Calculated properties

According to TM, NbMo2 (space group Cmcm) (at 6 GPa) has a calculated band gap Eg of 0.00 eV.
At the r²SCAN0 level, MgCd3HgTe5 (space group R3m, no. 160) shows a calculated band gap Eg of 1.94 eV.
At the B3PW91 level, Tl2CdZnF6 (space group P4/mmm, no. 123) (remark: doubtful: the step to a band edge, which was taken from another method's bands, may not hold here) shows a calculated band gap Eg of 5.37 eV.
According to HSEsol, TaNbCu3Al3 (space group P4mm, no. 99) ((001) in-plane biaxial strain of +1.5%) has a calculated band gap Eg of 0.00 eV.
At the optB88-vdW level, CaPdPtGa2 (space group I-4m2, no. 119) (in the unit cell of CaPdCuGa2) shows a calculated band gap Eg of 0.00 eV.
At the MS2 level, Al2RuPd (space group Fm-3m, no. 225) (in the unit cell of Hf2RuPd) shows a calculated band gap Eg of 0.00 eV.
At the HISS level, LiNbO2 (space group P63/mmc) (+2% biaxial strain in the (10-10) plane, other dimensions held) shows a calculated band gap Eg of 2.55 eV.
According to HSE06+D3(BJ), Hf2PtSe3Te3 (space group Cm, no. 8) (uniaxially strained by -2% along [010]) has a calculated band gap Eg of 0.65 eV.
As measured, Ag2CdSiS4 (Pmn21) has a band gap of 2.56 eV (powder, diffuse reflectance). According to v2-sregTM, wurtz-stannite Ag2CdSiS4 has a calculated band gap Eg of 1.28 eV.
According to PBE0-1/3, Zn5S4Te (space group I-4m2) has a calculated band gap Eg of 3.21 eV.
At the DSH level, FrPbF3 (space group Pm-3m, no. 221) shows a calculated band gap Eg of 5.52 eV.
At the HSE06 level, Nb6IrPt (space group Pm-3, no. 200) shows a calculated band gap Eg of 0.00 eV.
In experiments on N2 (Pa-3), the optical gap is 8.5 eV (film, 6 K, VUV absorption). At the r²SCAN+D3(BJ) level, γ-nitrogen (N) (P = 3 GPa) shows a calculated band gap Eg of 6.56 eV.
According to PBEsol, Ti2VPt (space group P4/mmm, no. 123) (in the unit cell of Hf2VPt) has a calculated band gap Eg of 0.00 eV.
At the HSE06 level, IrAsTe (space group Pmn21) shows a calculated band gap Eg of 0.70 eV.
Experimentally, ZnO (F-43m) has a band gap of 3.27 eV (zinc blende). According to HISS, ZnO (space group F-43m, no. 216) has a calculated band gap Eg of 3.35 eV.